alpha-quartz SiO2 (P3_221, #154), (0001) surface plane, t_film = 9.2 Å by PBE+D3(BJ) -> ionisation energy 8.47 eV [observed: SiO2 (amorphous): ionisation energy = 9.4 eV]
PbGeSSe (Pmn2_1, #31), (110) surface plane, t_film = 7.6 Å by HSE06@PBE -> ionisation energy 4.45 eV
In2AlPSb2 (Imm2, #44), (010) surface plane, t_film = 11.0 Å by LAK -> ionisation energy 4.65 eV
rhombohedral BN, 2D slab, 1 layer thick by LDA -> ionisation energy 6.09 eV
GeBi2Te4, sheet, under +3% of biaxial strain in its plane by r2SCAN+rVV10 (remark: doubtful) -> ionisation energy 4.93 eV
InGa2Al2As5 (Cm, #8), (010) surface plane, t_film = 8.2 Å by PBE -> ionisation energy 5.13 eV
Cu2O (Pn-3m, #224), (111) surface plane, t_film = 12.5 Å by PBE -> ionisation energy 4.78 eV [observed: ionisation energy = 5.62 eV (cuprite, simple cubic, (111) face, 300 K, photoemission with 6 eV laser light)]
AgTaO3 (R-3c, #167), (11-20) surface plane, t_film = 10.9 Å by r2SCAN -> ionisation energy 5.75 eV
tetragonal HfO2, (100) surface plane, t_film = 9.0 Å by r2SCAN+D3(BJ)-ATM -> ionisation energy 5.31 eV
zincblende SiGe (F-43m, #216), (110) surface plane, hydrogen-terminated film, 7.9 Å thick by LDA -> ionisation energy 4.38 eV
Mg3ZnO4 (R-3m, #166), (11-20) surface plane, t_film = 7.5 Å by HSEsol -> ionisation energy 5.68 eV
MgZn3S4 (Pmn2_1, #31), (100) surface plane, t_film = 7.7 Å by PBEsol -> ionisation energy 6.21 eV